Crystal; Space group; observed; Functional; Cell volume per atom [Å³/atom]
Ga4Mg4Sr3; No. 71; -; r2SCAN meta-GGA; 26.5
Ca3InO; No. 221; -; r2SCAN meta-GGA; 23.0
Cl2InTl; No. 99; -; r2SCAN+rVV10; 29.6
Hf3MgP4; No. 13; -; r2SCAN meta-GGA; 18.1
C6H3Li2N3O7; No. 4; volume = 10.73 Å³/atom (293 K, diffraction); r2SCAN+rVV10; 10.2
Br8Cu2KPd; No. 2; -; r2SCAN+rVV10; 29.1
vanadium oxytrifluoride; No. 8; VOF3 (P21/c): volume = 13.02 Å³/atom (183 K, diffraction); r2SCAN+rVV10; 12.1
GaO4Rh; No. 14; -; r2SCAN meta-GGA; 10.2
HgO8Ru2Tl; No. 12; -; r2SCAN meta-GGA; 15.9
Tl2SnGeCl6; Cm; -; r2SCAN+rVV10; 30.9
CuC2O2N2H10Cl2; No. 2; volume = 9.59 Å³/atom (150 K, diffraction); r2SCAN+rVV10; 9.2
PdThTe2; P3m1; -; r2SCAN+rVV10; 32.3
nickel antimony sulfide; No. 31; NiSbS (P213): volume = 16.95 Å³/atom (diffraction); r2SCAN meta-GGA; 18.1
Ni3Pt2Rh; No. 123; -; r2SCAN meta-GGA; 12.9
CaRh3; No. 12; -; r2SCAN meta-GGA; 17.2
Ti4Ir2Pt3; C2/m; -; r2SCAN meta-GGA; 15.1
RbFeBr4; P21/m; -; r2SCAN+U+rVV10; 37.0
AuFrO2; No. 63; -; r2SCAN+rVV10; 25.0
lindbergite (MnC2O4·2H2O); -; volume = 10.07 Å³/atom (293 K, diffraction); r2SCAN+U+rVV10; 9.3
Li2YAtO6; R-3; -; r2SCAN meta-GGA; 12.3
Cl4Fr3K; No. 65; -; r2SCAN+rVV10; 40.8
ZnAu2(CN)8·8H2O; No. 2; volume = 12.58 Å³/atom (293 K, diffraction); r2SCAN+rVV10; 11.8
CoMnPt6; No. 123; -; r2SCAN meta-GGA; 14.7
Bi6Se10Sn; No. 166; -; r2SCAN+rVV10; 28.8